Calculated properties

hexagonal Sc2O2S (space group P63/mmc, No. 194), Ti substituting for Sc (TiSc), 25% Ti
functional: WC
calculated widest gap near the Fermi level: 1.176 eV
calculated gap between filled and empty levels: 0.000 eV

HfZrO4 (space group Pc), La substituting for Zr, 1 in 4
functional: B3LYP
calculated widest gap near the Fermi level: 3.884 eV
calculated gap between filled and empty levels: 2.034 eV
net spin moment of the cell: 1 μB
largest spin moment on one atom: 0.550 μB

triclinic Zn4Si3GeN8 (space group P1, No. 1), O substituting for N (ON) (site 6 of 8), 1 in 16
functional: PBEsol+D3(BJ)
calculated widest gap near the Fermi level: 2.901 eV
calculated gap between filled and empty levels: 0.000 eV

α-quartz BeF2 (space group P3121), neutral F vacancy, 27-atom cell
functional: HSE06@PBE
calculated widest gap near the Fermi level: 6.215 eV
calculated gap between filled and empty levels: 2.837 eV
net spin moment of the cell: 1 μB
largest spin moment on one atom: 0.066 μB

α-PbO2-type SnO2 (space group Pbcn)
functional: BLYP+D3
calculated widest gap near the Fermi level: 1.178 eV
calculated gap between filled and empty levels: 1.178 eV
experiment: SnO2 (Pbcn): band gap = 3.74 eV (film, optical transmission)

monoclinic Al4SbPAs2 (space group Pm, No. 6), neutral Li interstitial defect (Li_i), 32-atom cell
functional: PBEsol
calculated widest gap near the Fermi level: 0.508 eV
calculated gap between filled and empty levels: 0.000 eV

wurtzite AlAs, Zn substituting for Al (ZnAl), 25% Zn
functional: PBE
calculated widest gap near the Fermi level: 1.009 eV
calculated gap between filled and empty levels: 0.000 eV
experiment: undoped AlAs (cubic, F-43m): band gap = 2.16 eV (indirect)

tetragonal ordered W0.5Mo0.5O3 (space group P4/n, No. 85), N substituting for O (NO) (next to 1 Mo), 8.33% N
functional: PBE0
calculated widest gap near the Fermi level: 0.453 eV
calculated gap between filled and empty levels: 0.000 eV
net spin moment of the cell: 1 μB
largest spin moment on one atom: 0.488 μB

trigonal SnSi5C6 (space group P3m1, No. 156), Sb substituting for Si (SbSi) (site 2 of 5), 1 in 20
functional: PBEsol
calculated widest gap near the Fermi level: 0.672 eV
calculated gap between filled and empty levels: 0.000 eV

Mg3Pb3S5Se (space group P3m1)
functional: PBEsol
calculated widest gap near the Fermi level: 0.474 eV
calculated gap between filled and empty levels: 0.474 eV

orthorhombic ScTaO4 (space group Cmmm, No. 65), under -1.6% of biaxial strain in the (001) plane ({001} on the underlying tetragonal axes)
functional: PBEsol
calculated widest gap near the Fermi level: 2.579 eV
calculated gap between filled and empty levels: 2.579 eV

MgO, neutral O monovacancy (VO), 32-atom cell
functional: PBE+D3(BJ)
calculated widest gap near the Fermi level: 3.239 eV
calculated gap between filled and empty levels: 3.239 eV
experiment: undoped MgO (NaCl type, Fm-3m): band gap = 8.0 eV

rhombohedral ordered CdS0.2Se0.8 (space group R3m, No. 160), Al substituting for Cd (AlCd) (site 1 of 5), 6.67% Al
functional: PBE
calculated widest gap near the Fermi level: 0.368 eV
calculated gap between filled and empty levels: 0.000 eV

calcite-type GaBO3, neutral Ga monovacancy (VGa), 40-atom cell
functional: PBEsol
calculated widest gap near the Fermi level: 4.235 eV
calculated gap between filled and empty levels: 0.000 eV

KSrVO4 (space group Pnma), Pb substituting for Sr, 1 in 4
functional: HSE06
calculated widest gap near the Fermi level: 4.981 eV
calculated gap between filled and empty levels: 4.981 eV

tetragonal Al5Sb4Bi (space group I-4m2, No. 119), Te substituting for Bi (TeBi), 1 in 5
functional: PBE
calculated widest gap near the Fermi level: 0.860 eV
calculated gap between filled and empty levels: 0.000 eV

trigonal ordered WS1.5Se0.5 (space group P3m1, No. 156), neutral Se monovacancy (VSe), 24-atom cell
functional: HSE06@PBE
calculated widest gap near the Fermi level: 1.032 eV
calculated gap between filled and empty levels: 1.032 eV

cubic IrSb3 (space group Im-3, No. 204), Ru substituting for Ir (RuIr), 1 in 8
functional: HSEsol
calculated widest gap near the Fermi level: 0.343 eV
largest spin moment on one atom: 0.028 μB

trigonal Cd3ZnS3Se (space group P3m1, No. 156)
functional: HSE06@PBE
calculated widest gap near the Fermi level: 1.972 eV
calculated gap between filled and empty levels: 1.972 eV

monoclinic GaAlO3 (space group Cm, No. 8)
functional: HSE06@PBE
calculated widest gap near the Fermi level: 4.973 eV
calculated gap between filled and empty levels: 4.973 eV
experiment: GaAlO3 (alloy, R-3c): band gap = 6.45 eV (film, XPS energy-loss onset)

FeSi-type RuSi (space group P213)
functional: HSE06@PBE
calculated widest gap near the Fermi level: 0.806 eV
calculated gap between filled and empty levels: 0.806 eV
experiment: band gap = 0.31 eV (activated resistivity)

SiGe (space group P3m1), under +1.5% of biaxial strain in the (0001) plane ({111} on the underlying cubic axes)
functional: HSE06
calculated widest gap near the Fermi level: 1.057 eV
calculated gap between filled and empty levels: 1.057 eV
experiment: Si0.5Ge0.5 (alloy, amorphous): optical gap = 1.45 eV (film, hydrogenated a-Si,Ge:H, about 50 at.% Ge, glow discharge, Tauc plot)

Na3Li3Bi2 (space group P-6m2)
functional: revPBE+D3(BJ)
calculated widest gap near the Fermi level: 0.240 eV
calculated gap between filled and empty levels: 0.240 eV

W2MoS5Se, neutral S monovacancy (VS) (site 3 of 5) in a sheet, 27-atom cell
functional: HSE06@PBE
calculated widest gap near the Fermi level: 1.425 eV
calculated gap between filled and empty levels: 1.425 eV